Computed values

Compound, Symmetry, Method, Result, experiment
tetragonal K2FeF4, #139, r2SCAN+rVV10, density ρ 3.19 g/cm^3; decomposition energy (negative if stable) 24 meV atom⁻¹; cohesive energy 4.27 eV/atom, -
orthorhombic Th2Rh3Si5, #72, PBE, V/N 17.4 Å^3/atom, -
tetragonal MgTi2O4, -, r2SCAN, V/N 10.9 Å^3/atom, -
tetragonal LiMnAs, #129, PBE, E_f -0.44 eV/atom, -
tetragonal Sr4CaGaSi2, #140, r2SCAN, E_f -0.47 eV/atom, -
hexagonal ThCo4Ni, #187, r2SCAN, density ρ 10.40 g/cm^3; decomposition energy (negative if stable) 56 meV atom⁻¹; cohesive energy 5.01 eV/atom; DOS at the Fermi level 1.04 per eV per atom, -
trigonal BaSrHg2O4, #164, r2SCAN+rVV10, E_f -1.82 eV/atom, -
trigonal V2Si2O9, #164, PBE, magnetic moment 0.00 μB per atom, -
trigonal LiMo2S4F, #156, r2SCAN+rVV10, incompressibility 52 GPa, -
cubic IrPtAl2, #225, r2SCAN, magnetic moment 0.00 μB per atom, -
hexagonal Hf9Mo3Re2, #194, r2SCAN, V/N 19.8 Å^3/atom, -
cubic Y3Au4In5, #215, r2SCAN, incompressibility 78 GPa, -
tetragonal Sb2Te3, #87, r2SCAN+D4, V/N 31.5 Å^3/atom, "Sb2Te3 (R-3m): volume 31.97 Å³/atom (302 K, diffraction)"
NaCdI3, Fmmm, HSE06, E_f -0.96 eV/atom, -
tetragonal La5YGe2N2, #99, r2SCAN, V/N 24.0 Å^3/atom, -
hexagonal TlCl3, #176, r2SCAN, high-frequency dielectric constant ε_∞ (r2SCAN) 3.79, -
rhombohedral K2As, #166, HSE06 with spin-orbit coupling, difference between the direct and fundamental band gaps (HSE06+SOC) 0.13 eV; HSE06 energy gap without minus with spin-orbit interaction 0.08 eV, -
LaCoAlCmO6, R3, r2SCAN, calculated band gap 1.76 eV, -
cubic antiperovskite Ca3PN, -, r2SCAN+rVV10, magnetic moment 0.00 μB per atom, -
orthorhombic AsOBr3, #62, r2SCAN+rVV10, calculated min. direct gap 2.44 eV, -
orthorhombic CsGeBr3, #31, HSE06, calculated band gap 4.19 eV, -
Be4Cr3O13, P-4, HSE06, calculated min. direct gap 4.29 eV, -
rhombohedral Ca4FeO5, #166, r2SCAN+U+rVV10, V/N 12.8 Å^3/atom, -
orthorhombic Na2Cd2O3, #74, r2SCAN+U, V/N 15.1 Å^3/atom, -